DFT results

Compound	Space group	System	experiment	Theory	Remark	Result
MnTiAsP	P3m1	-	-	DFT (PBE)	-	near-Fermi-level density of states (DOS, window half-width ≈ 0.2 eV) 0.688 states/eV per atom; average band velocity magnitude at EF 2.964 10⁵ m/s; spin polarization ratio near the Fermi energy -15.17 %; highest spin magnetic moment among all atomic sites 2.614 μ_B
Cr3FeO6	R3	biaxial ε∥ = -2%, (0001) plane	-	DFT (PBEsol)	-	total magnetic moment per atom 0.2 Bohr magnetons per atom
Cu4OsN4	P-43m	-	-	PET-OMat-S (machine-learned potential)	-	min. optical phonon freq. at Γ (imag. as negative) -104.7 cm^-1
α-BiB3O6	C2	-	a = 7.116, b = 4.993, c = 6.508 Å (monoclinic, crystal structure from earlier work, on the paper's own axes), density 4.9 g/cm³	DFT (PBEsol)	-	c 6.565 angstrom; D_calc 4.834 g/cm3; mean nearest-neighbour (NN) spacing 1.452 angstrom; angle β between the conventional lattice vectors a and c 105.2 deg
ordered Sc0.75Ga0.25N	R-3m	biaxial ε∥ = -3.6%, (0001) plane	-	DFT (PBEsol)	-	computed Eg (direct) 1.125 eV
TiNbO4	P-4m2	at a pressure of 2.5 GPa	-	DFT (PBE)	-	near-Fermi-level density of states (DOS, window half-width ≈ 0.2 eV) 0.672 states/eV per atom; spin polarization ratio near the Fermi energy 89.36 %; highest spin magnetic moment among all atomic sites 0.481 μ_B
ordered Si0.5Ge2.5N4	Pm	biaxial ε∥ = +3%, (001) plane	-	r2SCAN meta-GGA	-	effective mass of electrons 0.27 m_e
LaBi2	Cmce	-	-	DFT (PBEsol)	-	V/N 32 Å^3/atom
ZnSnO2	P4mm	-	-	LDA (VWN)	-	computed Eg (direct) 1.896 eV
MoSiC2	P-4m2	-	-	vdW-DF-cx	-	Fermi-level density of states 0.668 states/eV per atom; average band velocity magnitude at EF 4.038 10⁵ m/s
Sr2OSe	R-3m	-	-	DFT (PBE)	-	static dielectric constant κ 21
TiTaRuAl	P4mm	-	-	PET-OMat-S (machine-learned potential)	without LO-TO splitting	highest phonon wavenumber at q = 0 (without LO–TO splitting) 295 cm^-1